First-principles data

Crystal & Symmetry & Functional & Volume [Å³/atom] & experiment \\
\hline
BaFe$_{2}$TiO$_{6}$ & P4/mmm & rigid-ion Morse (force field) & 11.8 & - \\
orthorhombic BaCl2 & Pnma & PET-OMat-S (machine-learned potential) & 30.8 & volume = 29.24 Å³/atom (diffraction) \\